First-principles data

hybrid DFT (HSE06) predicts that Mg₂Bi₂O₇ [C2/m, #12] has a V/N of 14.7 Å3/atom.
r2SCAN50 predicts that Na₂LaScSeS₃ [Pm, #6] has a V/N of 23.4 Å3/atom.
LAK predicts that TiNiAl₂ [P4/mmm, #123] has a V/N of 14.2 Å3/atom.
SevenNet-l3i5 (machine-learned potential) gives Li₂SiSe₂S [Cc, #9] a V/N of 22.4 Å3/atom.
BEEF-vdW predicts that VS2 [P63mc] (remark: doubtful: it relaxed to a cell whose proportions differ from the given one's by over 8%) has a V/N of 18.9 Å3/atom.
DFT (PBEsol) gives YAlCO [P6₃mc, #186] a V/N of 13.2 Å3/atom.
DFT-LDA gives Ba₂SrO₃ [Cmcm, #63] a V/N of 18.2 Å3/atom.
PBE0+SOC gives LuScS₂F₂ [Imma, #74] a V/N of 14.6 Å3/atom.
hybrid DFT (HSE06) predicts that FeGaGe [F4̄3m, #216] (remark: doubtful: a missing or small moment may come from starting with too little spin, or none) has a V/N of 14.6 Å3/atom.
PBEsol+D3(BJ) predicts that tiemannite (HgSe) (uniaxial strain ε = -1% along [111]) has a V/N of 28.1 Å3/atom. In experiments on unstrained HgSe (F-43m), the volume is 28.15 Å³/atom (diffraction).
r2SCAN+rVV10 gives ZnPS₃ [R3̄, #148] a V/N of 19.7 Å3/atom.
SevenNet-0 (machine-learned potential) predicts that SrAg₂P₂ [I4/mmm, #139] has a V/N of 20.3 Å3/atom.